Calculated properties

Compound; Space group; Case; Functional; Result; experiment
orthorhombic SrTi2O5; Pmmn, no. 59; temperature: 300; HSE06; phonon thermal conductivity along c at 300 K from Boltzmann transport calculations with the HSE06 hybrid functional 4.03 W/mK; -
Ruddlesden–Popper Sr3Sn2O7; Cmc2_1, no. 36; temperature: 300; HSE06; phonon thermal conductivity along c at 300 K from Boltzmann transport calculations with the HSE06 hybrid functional 2.96 W/mK; -
tetragonal CuGa3As2Te2; P-4m2, no. 115; temperature: 300; HSE06; phonon thermal conductivity along c at 300 K from Boltzmann transport calculations with the HSE06 hybrid functional 7.25 W/mK; -
monoclinic Zr3SnO8; P2, no. 3; temperature: 300; HSE06; phonon thermal conductivity along c at 300 K from Boltzmann transport calculations with the HSE06 hybrid functional 10.00 W/mK; -
monoclinic Ag2InGaTe2Se2; C2, no. 5; temperature: 300; HSE06; phonon thermal conductivity along c at 300 K from Boltzmann transport calculations with the HSE06 hybrid functional 0.91 W/mK; -
rhombohedral CaMg3(CO3)4; R32, no. 155; temperature: 300; HSE06; phonon thermal conductivity along c at 300 K from Boltzmann transport calculations with the HSE06 hybrid functional 4.30 W/mK; -
monazite-type BiPO4; -; temperature: 300; HSE06; phonon thermal conductivity along c at 300 K from Boltzmann transport calculations with the HSE06 hybrid functional 1.33 W/mK; -
rock-salt SrO; Fm-3m, no. 225; temperature: 300; HSE06; phonon thermal conductivity along c at 300 K from Boltzmann transport calculations with the HSE06 hybrid functional 11.64 W/mK; thermal conductivity = 11 W/(m K) (rocksalt, 270 K)
wadsleyite (Mg2SiO4); Imma, no. 74; temperature: 300; HSE06; phonon thermal conductivity along c at 300 K from Boltzmann transport calculations with the HSE06 hybrid functional 15.72 W/mK; Mg2SiO4 (forsterite, Pnma): thermal conductivity = 3 W/(m K) (ceramic, approximate typical value)
monoclinic AgMg2InSe4; Cm, no. 8; temperature: 300; HSE06; phonon thermal conductivity along c at 300 K from Boltzmann transport calculations with the HSE06 hybrid functional 1.62 W/mK; -
chalcopyrite CuGaTe2; -; temperature: 300; HSE06; phonon thermal conductivity along c at 300 K from Boltzmann transport calculations with the HSE06 hybrid functional 10.27 W/mK; thermal conductivity = 7.4 W/(m K) (300 K)
monoclinic Mg2Ga2Te5; C2, no. 5; temperature: 300, grain: 50; HSE06; "phonon thermal conductivity along c at 300 K from Boltzmann transport calculations with the HSE06 hybrid functional 3.21 W/mK; fraction of bulk lattice thermal conductivity retained at a grain size of 50 nm at 300 K (HSE06) 41.6 %"; -
fluorite-type YbF2; -; temperature: 300; HSE06; phonon thermal conductivity along c at 300 K from Boltzmann transport calculations with the HSE06 hybrid functional 4.35 W/mK; -
tetragonal AgZn2InTe4; I-4, no. 82; temperature: 300, grain: 20; HSE06; phonon thermal conductivity along c at 300 K from Boltzmann transport calculations with the HSE06 hybrid functional 4.32 W/mK; -
orthorhombic Mg2ZnSeS2; Cmc2_1, no. 36; temperature: 300; HSE06; phonon thermal conductivity along c at 300 K from Boltzmann transport calculations with the HSE06 hybrid functional 13.00 W/mK; -
olivine-type Ca2GeO4; -; temperature: 300; HSE06; phonon thermal conductivity along c at 300 K from Boltzmann transport calculations with the HSE06 hybrid functional 7.45 W/mK; Ca2GeO4 (cunyite, Pnma): thermal conductivity = 3 W/(m K) (298 K, Cr4+-doped laser crystal)